Calculated properties

formula & space group & case & functional & result & observed \\
\hline
Pb2HgF6 & I4/mmm & - & r²SCAN & formation energy -2.15 eV atom⁻¹ & - \\
Ga3B3N5P & P3m1 & - & optB88-vdW & density of states within about 0.4 eV of the Fermi energy 0.121 states/eV per atom & - \\
Al4HfZrC5 & R3m & under biaxial strain of +2.4% in the (0001) plane, other dimensions fixed & PET-OMat-S (machine-learned potential) & elastic strain energy 19.71 meV per atom; avg. in-plane stress (+ = tension) 10.37 GPa & - \\
Zn4HgTe5 & Imm2 & - & Stillinger-Weber (force field) & average volume per atom 29.4 A^3/atom & - \\
CoNiSi4 & P4/mmm & -1% biaxial strain parallel to (001) & PET-MAD-S 1.6 (machine-learned potential) & average volume per atom 12.5 A^3/atom & - \\
barium peroxide & Pnma & at a pressure of 4.5 GPa & r²SCAN & average volume per atom 15.7 A^3/atom & BaO2 (I4/mmm) at ambient pressure: volume = 16.33 Å³/atom (diffraction) \\
silicon dioxide & I41/amd & - & GGA-PBE & D_calc 3.763 g cm⁻³; average nearest-neighbor distance ⟨dNN⟩ 1.773 Å; a-axis lattice constant 3.525 Å; lattice parameter c 8.534 Å; minimum distance from Si to any other atom 1.773 Å & SiO2 (amorphous, fused quartz fiber): density = 2.2 g/cm³ \\
HfTiNb2N4 & P2/m & -0.75% biaxial strain in the (001) plane & PET-MAD-S 1.6 (machine-learned potential) & elastic strain energy 1.078 meV per atom; avg. in-plane stress (+ = tension) -2.207 GPa & - \\